First-principles data

At the r²SCAN+rVV10 level, Cs4Au3PH2 in Amm2 shows a mean atomic volume of 30.7 A^3/atom.
At the PBEsol level, RbNaPb2Se3 in P-1 shows a mean atomic volume of 30.7 A^3/atom.
According to r2SCAN, AgTe3 in Im-3m has a mean atomic volume of 28.6 A^3/atom. Experimentally, AgTe3 (R3m) has a volume of 28.44 Å³/atom (diffraction).
At the r2SCAN level, Na3PSe4 in P-421c shows a mean atomic volume of 24.5 A^3/atom.
At the optB86b-vdW level, KErTe2 in R-3m shows a mean atomic volume of 34.4 A^3/atom. Experimentally, KErTe2 (R-3m) has a volume of 34.06 Å³/atom (diffraction).
According to PBE, Cs2MnSe2 in Ibam has a mean atomic volume of 37.2 A^3/atom. In the lab, it shows a volume of 36.33 Å³/atom (diffraction).
At the r²SCAN+rVV10 level, NaAlTe2 in P-4m2 shows a mean atomic volume of 33.6 A^3/atom.
At the r2SCAN level, YMgTl in F-43m shows a mean atomic volume of 28.6 A^3/atom. Experiment gives YMgTl (P-62m) a volume of 24.92 Å³/atom (diffraction).
At the r2SCAN level, U3Bi2N2 in I4/mmm shows a mean atomic volume of 22.4 A^3/atom.
According to r2SCAN, Li2PdGe2 in I41/amd has a mean atomic volume of 15.8 A^3/atom.
At the r²SCANh level, KAs3O4Cl2 in P1 shows a mean atomic volume of 23.8 A^3/atom.
At the r²SCAN+rVV10 level, SnClF (tin(II) chloride fluoride) in Pnma shows a mean atomic volume of 23.0 A^3/atom. Measurements on SnClF (Pnma) find a volume of 22.59 Å³/atom (diffraction).
According to r2SCAN, ScTaB3 in Cmcm (non-spin-polarized) has a mean atomic volume of 10.4 A^3/atom.
According to r2SCAN, ScTa2Co5B2 in P4/mbm has a mean atomic volume of 11.5 A^3/atom.
At the r²SCAN+U level, Ag2HgTiF6 in P-31m shows a mean atomic volume of 14.2 A^3/atom.
At the r2SCAN level, KCaCo4As4 in P4/mmm shows a mean atomic volume of 17.9 A^3/atom.
At the r²SCAN+rVV10 level, Ba3Ca3InBi2 in P-62m shows a mean atomic volume of 38.3 A^3/atom.
At the r2SCAN level, Cs2AgCuO2 in Pnnm shows a mean atomic volume of 28.0 A^3/atom.
At the r2SCAN level, KGaF4 in P-6 shows a mean atomic volume of 15.3 A^3/atom. In the lab, KGaF4 (Pnma) shows a volume of 14.56 Å³/atom (diffraction).
At the PBE level, BeB6 in Fm-3m shows a mean atomic volume of 7.5 A^3/atom.
At the PBE level, beta-silver orthovanadate shows a mean atomic volume of 15.8 A^3/atom. In the lab, Ag3VO4 (C2/c) shows a volume of 14.58 Å³/atom (100 K, diffraction).
According to PBE, ZnCo2S4 in Fd-3m has a mean atomic volume of 16.0 A^3/atom.
According to r²SCAN+rVV10, K2FeCl5 in C2/c has a mean atomic volume of 26.7 A^3/atom.
At the r²SCAN+rVV10 level, BaMgBiI in P-3m1 shows a mean atomic volume of 39.9 A^3/atom.
According to r²SCAN+rVV10, BiPoF in P-3m1 has a mean atomic volume of 26.6 A^3/atom.
According to HSE06, B1 strontium oxide has a mean atomic volume of 17.1 A^3/atom. As measured, it has a volume of 17.01 Å³/atom (diffraction).
At the r2SCAN level, AgCu(NO2)2 in C2/m shows a mean atomic volume of 12.4 A^3/atom.
According to r²SCAN+rVV10, CsFeBr4 in P-1 has a mean atomic volume of 34.5 A^3/atom. In experiments on CsFeBr4 (Pnma), the volume is 36.72 Å³/atom (299 K, diffraction).
According to HSE06, Cs2ZnSiS4 in C2 has a mean atomic volume of 31.7 A^3/atom.
At the HSEsol level, NaCa2InS4 in Cmmm shows a mean atomic volume of 21.6 A^3/atom.
At the r2SCAN level, ordered Hg0.2Cd0.8O in I4/m shows a mean atomic volume of 13.3 A^3/atom.
At the r²SCAN+rVV10 level, RbNaS in P63/mmc shows a mean atomic volume of 27.9 A^3/atom. Experimentally, RbNaS (P4/nmm) has a volume of 27.78 Å³/atom (diffraction).